crystal, symmetry, case, measured, theory, remark, result
Ga₃AlSb₄, "Amm2, No. 38", +1.2% [001] uniaxial strain, -, HSEsol, -, "computed smallest direct gap 0.954 eV; energy relative to the unstrained cell 0.851 meV/atom; uniaxial stress, positive in tension 0.812 GPa"
LiNbO3-type MgTiO3, R3c, -, "MgTiO3 (geikielite, R-3): band gap 3.7 eV", hybrid DFT (HSE06), -, computed smallest direct gap 5.249 eV
LiSr₂AgO₄, "P4/mmm, No. 123", +3% [001] uniaxial strain, -, hybrid DFT (HSE06), -, "computed smallest direct gap 2.476 eV; energy relative to the unstrained cell 6.100 meV/atom; uniaxial stress, positive in tension 4.659 GPa"
Tl₃NbO₄, "Imm2, No. 44", -, -, AM05, -, computed smallest direct gap 2.922 eV
CsGaAsH, P3m1, on the lattice of CsGaPH, -, M06, -, computed smallest direct gap 2.566 eV
Ba₂CaSb₂, "P3̄m1, No. 164", -, -, hybrid DFT (HSE06), -, computed smallest direct gap 1.032 eV
Mg3HgS4, P-43m, at 1 GPa, -, hybrid DFT (HSE06), -, computed smallest direct gap 3.052 eV
NaNbO3, P4mm, -, "NaNbO3 (Pbcm): smallest direct gap 4.45 eV (295 K, spectroscopic ellipsometry)", DFT-PBEsol, -, computed smallest direct gap 2.568 eV
InGa₄P₅, "I4̄m2, No. 119", -, -, evGW@r2SCAN, -, computed smallest direct gap 2.247 eV
Ba3Hf2PbO9, P-3m1, -, -, hybrid DFT (HSE06), -, computed smallest direct gap 4.877 eV
MgAsSe2Br, C2/m, on the lattice of MgSbSe2Br, -, DFT-PBEsol, -, computed smallest direct gap 1.031 eV
InScGe₂O₇, "C2, No. 5", -, -, AM05, -, computed smallest direct gap 2.979 eV
BaSrCa₂O₂Te₂, "P3m1, No. 156", +1.2% equibiaxial strain in (0001), -, hybrid DFT (HSE06), -, computed smallest direct gap 2.896 eV
AgGaSe₂, "P4̄m2, No. 115", -, AgGaSe2 (I-42d): band gap 1.83 eV (direct), hybrid DFT (HSE06), -, computed smallest direct gap 0.943 eV
LuAu2GaS4, I-4, -, -, hybrid DFT (HSE06), -, computed smallest direct gap 1.820 eV
CdS, "P4₂/mnm, No. 136", -3.6% [110] uniaxial strain, unstrained CdS (P63mc): band gap 2.42 eV (bulk), DD-r2SCANH+SOC, -, computed smallest direct gap 2.760 eV
zinc-blende AlP, F-43m, +3% shear strain between [110] and [001], "unstrained AlP (cubic, F-43m): smallest direct gap 3.6 eV (4.2 K, at Γ point)", DFT-PBEsol, -, computed smallest direct gap 2.973 eV
ZnCd2Se3, P3m1, -2% uniaxial strain along [0001], "unstrained ZnCd2Se3 (alloy, P63mc): band gap 1.99 eV (295 K, photoluminescence)", RS-DDH, -, computed smallest direct gap 1.701 eV
BaC₂, "C2/m, No. 12", at the lattice parameters of CaC₂, -, DFT (r2SCAN), "doubtful: a control may not isolate what it is meant to, or may not be quite as described", computed smallest direct gap 1.498 eV
BaSnWO₆, "P312, No. 149", at the lattice parameters of BaPtWO₆, -, DD-RSH-CAM, -, computed smallest direct gap 5.693 eV
Ag₃AsO₄, "R3c, No. 161", -, "Ag3AsO4 (P-43n): optical gap 1.55 eV (from a Tauc plot for direct transitions, at an unstated temperature, by diffuse reflectance, on a powder)", revTPSS, -, computed smallest direct gap 0.288 eV
KAlSbH, "R3m, No. 160", -, -, hybrid DFT (HSE06), -, computed smallest direct gap 2.653 eV
BSe, P-3m1, -, -, r2SCAN+D3(BJ), -, computed smallest direct gap 3.296 eV
RaSrSTe, "R3m, No. 160", -, -, rSCAN, -, computed smallest direct gap 2.500 eV
Na₂SnF₆, "P3̄1m, No. 162", at the lattice parameters of Na₂TiF₆, -, SCAN0, -, computed smallest direct gap 9.181 eV
cubic SrTiO3, Pm-3m, +1.12% shear strain between [110] and [001], "unstrained SrTiO3 (cubic perovskite, Pm-3m): smallest direct gap 3.75 eV (Γ-Γ)", RS-DDH, -, computed smallest direct gap 3.803 eV
B2 CaTe, -, pressure: 1.5 GPa, -, GW (G₀W₀@HSE06), -, computed smallest direct gap 0.842 eV
Rb₂Zn₂AsSb, "P6̄m2, No. 187", at the lattice parameters of K₂Zn₂AsSb, -, PBE0, -, computed smallest direct gap 1.153 eV
BaMgAsBr, "P4/nmm, No. 129", -, -, vdW-DF2, -, computed smallest direct gap 1.351 eV
LiO₂, "P2₁/c, No. 14", -, -, r2SCANh, -, computed smallest direct gap 1.605 eV
HP3-SiS₂, -, -, -, hybrid DFT (HSE06), -, computed smallest direct gap 4.346 eV
Al₂C, "P6₃/mmc, No. 194", -, -, hybrid DFT (HSE06), -, computed smallest direct gap 1.163 eV